Simulation summary

HISS run on triclinic CoBaP2O7 (P-1, triclinic) finished: calculated largest gap near EF = 6.419 eV, calculated occupied-unoccupied gap = 6.419 eV, maximum site-projected spin moment = 2.695 μB
r²SCAN run on rhombohedral Zn2Cu7Sc3 (R-3m, rhombohedral) finished: lattice parameter a = 4.998 Å, c-axis length = 24.17 Å
OFR2 run on trigonal Mo9Nb3S6AsSe17 (P31m, trigonal) finished: DOS near EF (about ±0.4 eV) = 0.340 states/eV per atom
PBEsol run on tetragonal Ni4Pd4Mn (I4/mmm, tetragonal) finished: maximum site-projected spin moment = 3.333 μB
r²SCAN run on hexagonal Al2NiPtTi2 (P-6m2, hexagonal) finished: lattice parameter a = 4.339 Å, c-axis length = 5.361 Å, ρ = 7.664 g cm⁻³, average nearest-neighbour interatomic distance = 2.545 Å, minimum distance between any two atoms = 2.505 Å
HSE06 run on La2AgAs2S (C2/m) finished: ρ = 6.231 g cm⁻³, average nearest-neighbour interatomic distance = 2.659 Å, lattice parameter a = 15.90 Å, unit cell dimension b = 4.660 Å, c-axis length = 10.84 Å, conventional unit-cell parameter β = 131.1 deg
PBEsol+DMFT run on CrMn2Ni (P4/mmm), (110) surface, 4.1 Å film finished: largest paramagnetic-state d-shell local moment at long times = 3.291 μB, largest instantaneous d-shell moment m_inst = 3.510 μB
v2-sregTM run on anticotunnite Li2O finished: calculated largest gap near EF = 5.936 eV, calculated occupied-unoccupied gap = 5.936 eV [experiment: Li2O (Fm-3m): optical gap 6.6 eV (optical absorption)]
HSE06 run on CaY2Ag6 (P6/mmm), (10-10) surface, 21.0 Å film (remark: doubtful: it includes the strain energy of another functional's geometry) finished: γ_surf = 0.97 J m⁻²
HSEsol run on Y2NiF8 (C2/m), (110) surface, 11.0 Å film finished: conduction band minimum below the vacuum level = 1.78 eV
PBEsol run on orthorhombic AlZn2Au2 (Cmc2_1, orthorhombic), (100)-oriented surface, 8.7 Å film finished: average nearest-neighbour interatomic distance = 2.629 Å, film thickness (nucleus to nucleus) = 6.723 Å, minimum distance between any two atoms = 2.576 Å
SOGGA run on tetragonal Ga2AlRu12 (I4/m, tetragonal) finished: calculated VBM–CBM gap = 0.00 eV